First-principles data

Formula; Symmetry; Case; Functional; Remark; Result; measured
MgAgZn2; I4/mmm; -; DFT-LDA; -; "electronic DOS in a window of about ±0.2 eV centered on the Fermi energy 0.238 states/eV per atom; Fermi velocity averaged over the Fermi surface 10.52 10⁵ m/s"; -
FeMo2Mn; F-43m, #216; -; DFT (PBEsol); -; Debye characteristic temperature from elastic data 466.1 K; -
Mg2Cd2S3Te; Cmmm; -; PBEsol+D3(BJ); -; atomic volume 20.0 Å^3/atom; -
rhombohedral LaAlO3; -; +2.4% isotropic strain within the (10-10) plane; B3LYP; -; calculated band gap E_g 5.65 eV; unstrained LaAlO3 (R-3c): band gap = 5.6 eV (single crystal, optical measurement)
SrIr3B2; P6/mmm, #191; -; PET-OMat-S (machine-learned potential); -; bulk modulus K 214 GPa; -
MgTa2O6; Imm2; -; r2SCAN meta-GGA; without LO-TO splitting; highest phonon wavenumber at q = 0 (without LO–TO splitting) 939 cm⁻¹; -
InSbTe3; R3m, #160; -; optB88-vdW; -; electronic DOS in a window of about ±0.2 eV centered on the Fermi energy 0.123 states/eV per atom; -
ZrV3P2; I4mm, #107; -; HSE06 hybrid DFT; -; formation energy from the elements -1.05 eV atom⁻¹; -